{"compound": "NbAlLu2O7", "space_group": "Cm", "system": "(001) biaxial strain, ε∥ = +1.6%, ε⊥ = 0", "method": "HSE06@PBE", "computed minimum vertical band gap [eV]": 6.215}
{"compound": "Pb2Sn2STe3", "space_group": "P4/mmm", "method": "GGA-PBEsol", "reflectivity R(λ = 589 nm) [%]": 68.39, "optical constant n at 589 nm": 4.209, "k at 589 nm": 5.111, "optical constant n at 193 nm": 1.290, "k at 193 nm": 1.857}
{"compound": "Cu7Pt3", "space_group": "Cm", "method": "GGA-PBEsol", "ΔHf [eV per atom]": -0.07}
{"compound": "Cu2PtMn", "space_group": "P4/mmm", "method": "GGA-PBEsol", "density of states within about 0.2 eV of the Fermi energy [states/eV per atom]": 0.354, "⟨vF⟩ [10⁵ m/s]": 5.301, "spin polarization ratio near the Fermi energy [%]": -23.71, "shear modulus (VRH average) [GPa]": 74.14, "VRH Young's modulus [GPa]": 195.6, "second-order elastic constant C11 [GPa]": 248.4}
{"compound": "Ga2CuFe", "space_group": "P4/mmm", "method": "DFT-LDA", "net magnetization [μB per atom]": 0.30}
{"compound": "beta-molybdenum disilicide", "space_group": "P6_422", "method": "GGA-PBEsol", "ρ_calc [g/cm3]": 6.345, "average nearest-neighbor distance [Å]": 2.554, "a-axis length [Å]": 4.580, "length of lattice vector c [Å]": 6.573, "mean Mo-site bond distance (CN = 10) [Å]": 2.612, "experimental value": "density 6.29 g/cm³ (C40, hexagonal, X-ray), a = 4.596, c = 6.55 Å (β, CrSi2 type)"}
{"compound": "ordered SnCd2Se1.5Te1.5", "space_group": "Cm", "method": "CAM-B3LYP", "computed minimum vertical band gap [eV]": 3.752}
{"compound": "GaLuO3", "space_group": "C2/m", "method": "r²SCAN", "ΔHf [eV per atom]": -2.87}
{"compound": "RePt3", "space_group": "P63/mmc", "method": "GGA-PBEsol", "computed energy gap [eV]": 0.00}
{"compound": "CrRbSe2", "space_group": "R-3m", "method": "OFR2", "average volume per atom [Å^3/atom]": 24.0}
{"compound": "ordered CdBe2Se1.5Te1.5", "space_group": "P3m1", "system": "under biaxial strain of +2.4% in the (0001) plane", "method": "PET-OMAD-S (machine-learned potential)", "E_strain [meV atom⁻¹]": 8.322, "direction-averaged in-plane stress σip (positive for tension) [GPa]": 2.325}
{"compound": "Ga4CdAs4Se", "space_group": "R3m", "system": "+2% [11-20] uniaxial strain", "method": "CHGNet 0.3.0+D3(BJ) (machine-learned potential)", "average volume per atom [Å^3/atom]": 23.6}
{"compound": "ordered Sn2CTe0.5Se0.5", "space_group": "P-6m2", "method": "r2SCAN+SOC", "computed energy gap [eV]": 0.00}
{"compound": "ordered HgSe0.125Te0.875", "space_group": "Pmm2", "method": "GGA-PBEsol", "ΔHf [eV per atom]": -0.17}
{"compound": "InAl5P2As4", "space_group": "P3m1", "system": "+1% [1-100] uniaxial strain", "method": "r²SCAN", "hole effective mass (harmonic mean over directions) [m0]": 0.319, "E_strain [meV atom⁻¹]": 0.821, "stress along the uniaxial loading direction (positive for tension) [GPa]": 1.157}
{"compound": "niobium ditelluride", "space_group": "P6_3/mmc", "method": "rev-vdW-DF2", "density of states within about 0.4 eV of the Fermi energy [states/eV per atom]": 0.660}
{"compound": "Ni3Al3Co4", "space_group": "P3m1", "method": "PET-OMat-S (machine-learned potential)", "remark": "without LO-TO splitting", "highest phonon wavenumber at q = 0 (without LO–TO splitting) [1/cm]": 362}
{"compound": "Ga2NAs", "space_group": "R3m", "system": "under biaxial strain of +1.6% in the (0001) plane", "method": "r²SCAN", "density of states within about 0.2 eV of the Fermi energy [states/eV per atom]": 0.107, "E_strain [meV atom⁻¹]": 5.193, "direction-averaged in-plane stress σip (positive for tension) [GPa]": 3.050}
{"compound": "Lu6O3N2", "space_group": "C2/m", "system": "under biaxial strain of -0.75% in the (100) plane", "method": "GGA-PBEsol", "density of states within about 0.4 eV of the Fermi energy [states/eV per atom]": 0.314, "E_strain [meV atom⁻¹]": 1.555, "direction-averaged in-plane stress σip (positive for tension) [GPa]": -2.379}
{"compound": "Cu5AgNi2", "space_group": "C2/m", "system": "+2% [001] uniaxial strain", "method": "HSE", "net magnetization [μB per atom]": 0.19}
{"compound": "Pd8Hf", "space_group": "I4/mmm", "system": "+3% [001] uniaxial strain", "method": "r²SCAN", "computed energy gap [eV]": 0.00}
{"compound": "C2Cl4N3P", "space_group": "Cmcm", "system": "under 1 GPa pressure", "method": "rVV10", "remark": "doubtful", "conduction-band effective mass [m0]": 3.04}
{"compound": "LuB2C2", "space_group": "P4/mbm", "system": "+1.5% shear strain between [110] and [001]", "method": "PET-MAD-S 1.6 (machine-learned potential)", "E_strain [meV atom⁻¹]": 0.452, "shear stress [GPa]": 0.988}
{"compound": "In4Al2P3Sb2As", "space_group": "R3", "system": "-0.75% biaxial strain in the (10-10) plane", "method": "evGW@r2SCAN", "computed minimum vertical band gap [eV]": 0.514}
{"compound": "NpGa3", "space_group": "P4/mmm", "system": "+2.25% uniaxial strain along [110], other dimensions held", "method": "HSEsol", "remark": "not the ground state", "density of states within about 0.4 eV of the Fermi energy [states/eV per atom]": 0.349, "largest local spin magnetic moment μ_spin [Bohr magnetons]": 3.524, "experimental value": "unstrained NpGa3 (Pm-3m): ordered moment 1.56 μB (polycrystal, for Np, 237Np Mössbauer hyperfine field)"}
{"compound": "Zn2RuZr3", "space_group": "I4/mmm", "system": "67% unlike-species pairs, I4/mmm ordering", "method": "GGA-PBEsol", "average volume per atom [Å^3/atom]": 17.6}
{"compound": "PtFeSr2O6", "space_group": "R-3", "method": "GGA-PBEsol", "density of states within about 0.2 eV of the Fermi energy [states/eV per atom]": 0.417, "spin polarization ratio near the Fermi energy [%]": 32.32, "largest local spin magnetic moment μ_spin [Bohr magnetons]": 2.918}
{"compound": "Al4GaY2Si", "space_group": "Amm2", "system": "under biaxial strain of -1.5% in the (001) plane", "method": "DFT-LDA", "density of states within about 0.2 eV of the Fermi energy [states/eV per atom]": 0.228}
{"compound": "TlCdLi2", "space_group": "F-43m", "method": "r²SCAN", "minimum optical phonon frequency ω_min at the Γ point (imaginary modes negative) [1/cm]": 106.5}
{"compound": "Al2Au2Sr", "space_group": "P4/nmm", "method": "MACE-MPA-0 (machine-learned potential)", "second-order elastic constant C44 [GPa]": 28.73, "ν (Hill average)": 0.326, "speed of sound (longitudinal, polycrystalline) [km/s]": 3.576, "transverse wave speed cT in a polycrystalline solid [km/s]": 1.819, "Debye characteristic temperature from elastic data [K]": 217.2}
{"compound": "Hf3Fe", "space_group": "Pnma", "method": "LAK", "remark": "doubtful: it includes the strain energy of another functional's geometry", "ΔHf [eV per atom]": 0.21}
{"compound": "Cu3Pt4", "space_group": "I4/mmm", "method": "PET-MAD-S 1.6 (machine-learned potential)", "remark": "without LO-TO splitting", "highest phonon wavenumber at q = 0 (without LO–TO splitting) [1/cm]": 239}